DFT results

Crystal & Space group & Case & Method & Result & expt. \\
\hline
α-Zr & - & (11-23)-oriented surface & r²SCAN+rVV10 & WF 3.38 eV & Zr (P63/mmc): work function = 4.12 eV (thermionic emission) \\
Tl2HfF6 & P-3m1 & - & r2SCAN meta-GGA & formation energy per atom -3.17 eV atom⁻¹ & - \\
Ni3Zr2 & Fdd2, no. 43 & - & r2SCAN meta-GGA & total magnetic moment per atom 0.00 μB per atom & - \\
TiZrN & Pmmn, no. 59 & lithium interstitial (Li_i) & r2SCAN meta-GGA & binding energy of an extra lithium atom to the host lattice -2.73 eV; intercalation voltage for one added Li atom -2.73 V; partial atomic volume of a single added Li atom 12.8 Å³; change in the cell's net magnetic moment due to a single lithium interstitial 0.00 Bohr magnetons & - \\
SnZn3Cs2P4 & Ibam, no. 72 & - & r2SCAN meta-GGA & formation energy per atom -0.43 eV atom⁻¹ & - \\
VBO4 & I-4, no. 82 & - & an optimally tuned hybrid (PBE-based) & theoretical lowest direct band gap minus fundamental band gap from the optimally tuned hybrid 0.00 eV; tuned short-range Fock exchange fraction α 23.6 %; quadratic spread of the Wannier function used to tune the functional 1.95 Å² & - \\
In3Sc9N2 & P4/mmm, no. 123 & (0 0 1)-oriented surface & r²SCAN+rVV10 & E_surf 1.41 J/m2 & - \\
Rh3Ni3Zr2 & Pmmm, no. 47 & - & r2SCAN meta-GGA & max. atomic moment 0.55 Bohr magnetons; μ_0M 0.19 T; modulus of the electron spin polarization P(E_F) 44 %; magnetic energy difference ΔE = E_other − E_FM (lowest-energy other order) 50 meV per magnetic atom & - \\
Th3Cu4P4O2 & I4/mmm & - & HSE06 hybrid DFT & theoretical bandgap energy 0.00 eV & - \\
Sn2CaO3 & Pcca, no. 54 & - & the study of doping limits (r²SCAN+rVV10, against HSE06's band edges) & p-type doping limit relative to the valence band maximum 0.28 eV; n-type doping limit below the conduction band minimum 0.01 eV & - \\
Hf3Lu4O12 & P-1, no. 2 & - & r2SCAN meta-GGA & density ρ 9.94 g/cc; energy relative to competing phases -15 meV/atom; cohesive energy 7.56 eV atom⁻¹ & - \\
Hf6C5 & C2/m & no spin & r2SCAN meta-GGA & mean atomic volume 13.7 Å³ per atom & - \\
MnMgLa2O6 & R-3, no. 148 & - & r2SCAN meta-GGA & mean atomic volume 11.6 Å³ per atom & - \\
BaCdO2 & Pnma & - & HSE06 hybrid DFT & theoretical lowest direct bandgap 2.36 eV & - \\
huanzalaite (WMgO4) & - & - & r2SCAN meta-GGA & theoretical bandgap energy 3.78 eV & band gap = 4.06 eV (wolframite, monoclinic) \\
BaBAsO5 & P3121, no. 152 & (10-10)-oriented surface & r²SCAN+rVV10 & E_surf 0.66 J/m2 & - \\
BaGe6 & Cmcm, no. 63 & - & r2SCAN meta-GGA & bulk modulus B_0 56 GPa & - \\
In2BaTe4 & Cccm, no. 66 & neutral missing tellurium atom (v_Te), Te-rich & r²SCAN+rVV10 & defect formation enthalpy ΔH_f 2.11 eV & - \\
Ag32NbY31 & Im-3m, no. 229 & - & r2SCAN meta-GGA & modulus of rigidity (G) 29 GPa; elastic modulus 76 GPa & - \\
MoZrN2 & P63/mmc, no. 194 & (10-12)-oriented surface & r2SCAN meta-GGA & E_surf 1.50 J/m2 & - \\
Co7Pt & Fm-3m & (111) surface & r2SCAN meta-GGA & E_surf 2.12 J/m2 & - \\
Nb3TaCu12Te16 & I-43m, no. 217 & - & HSEsol & formation energy per atom -0.39 eV atom⁻¹ & - \\
LiNbWO6 & P-421m & - & HSE06 hybrid DFT & total magnetic moment per atom 0.00 μB per atom & - \\
rhombohedral perovskite NbKO3 & - & - & r2SCAN meta-GGA & modulus of rigidity (G) 41 GPa; elastic modulus 111 GPa & - \\